Computed values

Task: estimate the DFT-PBE result for AgCu2Sb [P-6m2].
Answer: atomic volume 18.4 Å³ per atom

Task: estimate the MACE-MPA-0 (machine-learned potential) result for NiAs-type nickel antimonide.
Answer: atomic volume 17.7 Å³ per atom
In experiments on it, the volume is 17.22 Å³/atom (diffraction).

Q: What does DFT-PBEsol give for BN [F-43m]?
A: The mean κ_lat (T = 300 K) is 901.6 W m⁻¹ K⁻¹ and the directionally averaged lattice thermal conductivity at 300 K without isotope scattering is 1919 W m⁻¹ K⁻¹.
As measured, it has a thermal conductivity of 749 W/(m K) (cubic, 300 K).

Q: What does HSE06@PBE give for potassium lanthanum sulfide (KLaS₂) [R3̄m] (ε_biax = +3% in the (0001) plane)?
A: The computed direct band gap is 3.936 eV.

Task: estimate the DFT (r2SCAN) result for PtAgCu2 [I-4m2].
Answer: atomic volume 14.0 Å³ per atom

Task: estimate the DFT-PBEsol result for L12 trinickel silicide.
Answer: unit cell dimension a 3.462 Å, mass density 8.173 g cm⁻³ and average nearest-neighbor distance 2.448 Å
In experiments on it, a = 3.505 Å (β1, L1_2, phase stable below 1040 C) and the density is 7.87 g/cm³.

Task: estimate the DFT-PBE result for rock-salt CaO [Fm-3m] (+1.5% uniaxial strain along [001]).
Answer: ΔE vs. the undeformed cell 1.627 meV atom⁻¹ and uniaxial stress (+ tensile, − compressive) 2.359 GPa

Task: estimate the DFT (r2SCAN) result for LaAuGe [P6₃mc].
Answer: atomic volume 23.9 Å³ per atom
Experimentally, LaAuGe (P63mc) has a volume of 23.45 Å³/atom (diffraction).